DFT results

Pb₃Ge₈Si₃ in Cm by PBE -> crystal density 5.774 g cm⁻³, mean nearest-neighbor separation 2.517 Å, unit-cell parameter a 13.96 Å, lattice parameter b 4.157 Å, c lattice constant 12.84 Å, β angle of the conventional unit cell 96.33 deg
LuScSi₂O₇ in C2 by SevenNet-l3i5 (machine-learned potential) -> isotropic shear modulus μ (Hill approximation) 67.54 GPa, Young's modulus (Voigt–Reuss–Hill average) 176.6 GPa, Γ-point frequency of the computational cell's topmost phonon branch 1065 1/cm, mixing energy relative to Sc₂Si₂O₇ and Lu₂Si₂O₇ in the C2/m structure 0.757 meV per atom, Poisson's ratio ν_H in the Hill approximation 0.308, isotropic aggregate V_P 7.122 km s⁻¹
Heusler VNi₂Sn by MACE-MPA-0 (machine-learned potential) -> mean atomic volume 13.8 A^3/atom [experiment: volume = 13.74 Å³/atom (diffraction)]
LiInO2 in R-3m, (11-20) surface, 9.5 Å film by PBEsol -> ionization potential (IP) 5.50 eV